Simulation summary

Compound, Symmetry, System, Functional, Remark, Result, experimental value
ordered Rb0.6Na0.4I, #71, -, DFT-HSE06, -, formation energy per atom -1.58 eV atom⁻¹, -
Ti2Ni, #139, "(001) biaxial strain, ε_∥ = +2.4%, ε_⊥ = 0", DFT-HSE06, -, average DOS within approximately ±0.2 eV of the Fermi level 0.533 states/eV per atom; mean Fermi velocity ⟨v_F⟩ 4.852 10⁵ m/s; E_strain 17.18 meV atom⁻¹; mean in-plane stress σ_∥ (positive = tensile) 7.643 GPa, -
Ag3Te, #221, -, HISS+SOC, -, theoretical electronic band gap 0.00 eV, -
Sc2O2S (scandium oxysulfide), #164, -, DFT-r2SCAN, -, theoretical lowest direct bandgap 3.295 eV, -
CaNbSbO6, Cm, -, DFT-PBEsol, -, minimum optical phonon frequency ω_min at the Γ point (imaginary modes negative) 129.5 cm-1; one-third of the trace of the high-frequency dielectric tensor 4.111; direction-averaged n(0) 2.027, -
IrSn2, #225, -, DFT-PBEsol, -, formation energy per atom -0.32 eV atom⁻¹, -
AgAlO2, I-42d, -, DFT-r2SCAN, without LO-TO splitting, highest phonon wavenumber at q = 0 (without LO–TO splitting) 836 cm-1, "AgAlO2 (3-layer polytype, R-3m): highest zone-centre phonon = 711 cm⁻¹ (powder, Raman)"
pyrite FeS2, Pa-3, at 15 GPa, DFT-PBEsol, -, theoretical lowest direct bandgap 0.264 eV, -
B2PAs, #115, at 8 GPa, DD-RSH-CAM, -, theoretical electronic band gap 1.73 eV, -
Hf2Si (dihafnium silicide), #140, uniaxial [110] strain of +2%, DFT-r2SCAN, -, mean lateral strain ε_lat -0.427 %, -
HgCu4, #87, "[110] axis strained by +2%, remaining dimensions unchanged", optB88-vdW, -, average DOS within approximately ±0.2 eV of the Fermi level 0.276 states/eV per atom, -
trigonal barium disilicide, -, uniaxial [0001] strain of +2.4%, DFT-HSE06, -, minimum optical phonon frequency ω_min at the Γ point (imaginary modes negative) 132.5 cm-1, -
ordered Nb0.5Ta0.5Mo2, #65, -, DFT-r2SCAN, -, formation energy per atom -0.15 eV atom⁻¹, -
BaHgIn3, #119, -, MACE-MPA-0 (machine-learned potential), -, elastic stiffness constant C44 17.57 GPa; Poisson's ratio (Voigt–Reuss–Hill average) 0.311; aggregate compressional wave velocity V_P 2.600 km s⁻¹; v_t (polycrystal) 1.363 km s⁻¹; θ_D^el 145.1 K, -
Mn2Ga2Ge, #164, -, DFT-r2SCAN, -, cell volume per atom 15.3 Å3/atom, -
Ruddlesden–Popper Cs3Cd2Cl7, -, -, DFT-PBEsol, -, static dielectric constant ε_0 9.4, -
TiAgSn, #194, -, DFT-PBEsol, -, bulk modulus B 115 GPa, -
SnPtO4, #109, -, DFT-PBEsol, doubtful, one-third of the trace of the high-frequency dielectric tensor 7.588; direction-averaged n(0) 2.755, -
ZrRh2Zn, #225, -, DFT-PBEsol, -, room-temperature resistivity 14.6 μΩ·cm, -
CsKLi2Te2, P4mm, -, DFT-r2SCAN, -, cell volume per atom 33.6 Å3/atom, -
ordered PbS0.8Se0.2, #166, -, PET-OMAD-S (machine-learned potential), -, G_VRH 24.51 GPa; Hill-averaged Young's modulus 63.56 GPa; elastic stiffness constant C11 84.26 GPa; elastic stiffness constant C12 28.13 GPa; elastic stiffness constant C13 44.12 GPa; elastic stiffness constant C33 67.76 GPa, -
CdZnSSe, #156, -, DFT-PBEsol, without LO-TO splitting, highest phonon wavenumber at q = 0 (without LO–TO splitting) 326 cm-1, -
LaIrGe3, #107, -, DFT-r2SCAN, -, average DOS within approximately ±0.2 eV of the Fermi level 0.288 states/eV per atom, -
Sr2Au2NiO2Se2, I4/mmm, -, PET-OMat-S (machine-learned potential), -, cell volume per atom 18.4 Å3/atom, -